Ru2PtNi in P3m1, -0.5% (0001) biaxial strain
functional: GGA-PBEsol
mean Fermi speed: 3.176 10⁵ m/s
strain energy per atom: 1.174 meV atom⁻¹
average in-plane stress (tensile positive): -2.735 GPa

Nd2O2S in P-3m1
functional: GGA-PBEsol
V/N: 17.2 A^3/atom
measured: volume 18.31 Å³/atom (diffraction)

ScGaAlN3 in I4mm, -1% (001) biaxial strain
functional: GGA-PBEsol
remark: doubtful
mean electronic dielectric constant ε_∞: 10.47
polarization-averaged long-wavelength refractive index: 3.235

LiMoPO5 in Pnma, +1% biaxial strain in the (100) plane
functional: LDA
first-shell Mo bond distance (max.): 2.109 Å
relative change in the (100) interplanar spacing: -0.355 %

HgZnS2 in P-3m1
functional: PBEsol+D3(BJ)
remark: doubtful: it relaxed to a cell whose proportions differ from the given one's by over 8%
ΔE_f: -0.44 eV per atom

CuZnAs in F-43m, -2% biaxial strain in the (001) plane
functional: GGA-PBEsol
mass per unit volume: 6.949 g/cc
mean distance to the closest neighbouring atom: 2.512 Å
minimum distance from As to its nearest neighbors: 2.512 Å
first-shell As bond distance (max.): 2.512 Å
relative change in the (001) interplanar spacing: 3.222 %

cubic perovskite barium lithium fluoride, strained +3% in shear between [110] and [001]
functional: HSE06@PBE
computed band gap: 8.82 eV
measured: unstrained LiBaF3 (Pm-3m): band gap 9.8 eV

LiCaSn2 in F-43m
functional: PET-MAD-S 1.6 (machine-learned potential)
ΔE_f: -0.26 eV per atom